Calculated properties

[DFT (r2SCAN)] TiPTe3, freestanding sheet (remark: doubtful: it includes the strain energy of another functional's geometry): heat of formation = -0.33 eV per atom
[DFT-PBEsol] Fe2PtPdNi4 (Amm2), -1.5% strain along the [001] axis, no transverse cell relaxation: mean density of states in a window of roughly ±0.2 eV centred on EF = 0.834 states/eV per atom, degree of spin polarisation around EF = -61.64 %, max. atomic spin moment ms = 2.935 μB, elastic strain energy = 2.700 meV/atom, uniaxial stress (tension positive) = -4.714 GPa
[rev-vdW-DF2] FeSe (P63mc): density = 6.928 g/cc, mean NN distance = 2.291 angstrom, a-axis lattice constant = 3.141 angstrom, cell parameter along the c axis = 7.563 angstrom, d_min(Fe–any atom) = 2.291 angstrom [expt.: FeSe (P4/nmm): density = 6.7 g/cm³ (300 K)]
[DFT-PBE] ordered Mg0.5Zn0.5Se (R-3m) (remark: doubtful): directionally averaged hole effective mass (harmonic mean) = 0.597 m_e
[PET-MAD-S 1.6 (machine-learned potential)] TlI (Cmcm): volume per atom = 40.1 A^3/atom [expt.: volume = 38.86 Å³/atom (diffraction)]
[HSE06@PBE] HfCl4 (P2/c): computed VBM–CBM gap = 5.45 eV
[DFT-PBE] TiCo2Al (P4/mmm) (remark: doubtful: it includes the strain energy of another functional's geometry): heat of formation = -0.49 eV per atom [expt.: TiCo2Al (Fm-3m): formation enthalpy = -220 kJ/mol, or -0.57 eV/atom (powder, 298 K, high-temperature direct synthesis calorimetry)]
[DFT-PBEsol] SnCO4 (R-3m): volume per atom = 18.0 A^3/atom
[DFT-PBEsol] L21 CrMn2Al (Fm-3m) (remark: doubtful): volume per atom = 11.3 A^3/atom
[MACE-MPA-0 (machine-learned potential)] DyPtBi (F-43m), under biaxial strain of +2.4% in the (001) plane: elastic strain energy = 13.90 meV/atom, average in-plane stress (tensile positive) = 3.514 GPa
[DFT-PBE] ZrTiNbN3 (I4mm): volume per atom = 10.9 A^3/atom
[hybrid DFT (HSE06)] ordered Sn0.25Si0.25Ge0.5 (P-4m2), -1% strain applied along the [100] axis (remark: doubtful: the step to a band edge, which was taken from another method's bands, may not hold here): computed direct band gap = 0.841 eV
[HSE06@PBE] ordered GaTe0.5Se0.5 (P63mc): computed VBM–CBM gap = 1.07 eV [expt.: GaTe0.5Se0.5 (alloy, monoclinic, C2/m): band gap = 1.8 eV (nanostructure, photoluminescence)]
[DFT-PBEsol] NbWAsP3 (Cm): mean density of states in a window of roughly ±0.2 eV centred on EF = 0.401 states/eV per atom
[HSE06@PBE] B3NP2 (P3m1), +1.5% strain along the [11-20] axis, no transverse cell relaxation: computed VBM–CBM gap = 1.28 eV
[rev-vdW-DF2] CuGe2ZrO5 (P3m1): heat of formation = -1.66 eV per atom
[r²SCAN+D3(BJ)] NbWSe4 (P-3m1): volume per atom = 21.3 A^3/atom
[PET-OMat-S (machine-learned potential)] Co3RhAl4 (Im-3m), cell parameters taken from Ru3RhAl4: G_VRH = 60.94 GPa, E_Hill = 154.8 GPa, elastic stiffness c11 = 159.8 GPa, elastic stiffness c12 = 88.53 GPa, elastic stiffness c44 = 87.30 GPa, polycrystalline Poisson's ratio ν (Hill average) = 0.270
[DFT (r2SCAN)] gray tin (tin), +3% strain applied along the [111] axis: mean density of states in a window of roughly ±0.2 eV centred on EF = 0.044 states/eV per atom
[DFT-PBE] CaMnF4 (I4/mcm), under biaxial strain of +1.2% in the (001) plane: volume per atom = 13.7 A^3/atom
[PET-MAD-S 1.6 (machine-learned potential)] Li4NbO4 (I4/m), +3% strain applied along the [100] axis: volume per atom = 10.7 A^3/atom
[DFT-PBEsol] ordered InP0.5As0.25Sb0.25 (P-4m2), under biaxial strain of -1.5% in the (001) plane: relative change in the (001) interplanar spacing = 1.640 %
[SCAN] SnHgSe2, freestanding sheet (remark: doubtful): electron affinity χ = 4.21 eV
[DFT-PBEsol] Ti3Ni3Ga2B (Amm2): heat of formation = -0.39 eV per atom